DFT results

r2SCAN+D4 run on HgAgRbSe2 [C2/m] (remark: doubtful: it includes the strain energy of another functional's geometry) finished: formation energy = -0.58 eV/atom
r2SCAN+SOC run on Rh3Ir [Pm-3m] finished: formation energy = -0.02 eV/atom
PET-OMat-S (machine-learned potential) run on Hf2Zr2Pt3Au [I4mm] finished: formation energy = -0.78 eV/atom
r2SCAN+rVV10+SOC run on TaHfS2Se2 [C2/m], sheet, 1-layer finished: formation energy = -1.27 eV/atom
WC run on Sn4NiLa2 [Amm2] (remark: doubtful: it includes the strain energy of another functional's geometry) finished: formation energy = -0.67 eV/atom
WC run on Bi3Au3Ba [P63/m] (remark: doubtful: it includes the strain energy of another functional's geometry) finished: formation energy = -0.35 eV/atom
PET-OMat-S+D3(BJ) (machine-learned potential) run on LiCl [P63/mmc] finished: formation energy = -2.08 eV/atom [expt.: LiCl (Fm-3m): formation enthalpy -408.3 kJ/mol (at 298 K)]
r2SCAN+SOC run on Al2MgGeN4 [I-42m] (remark: doubtful: it includes the strain energy of another functional's geometry) finished: formation energy = -1.15 eV/atom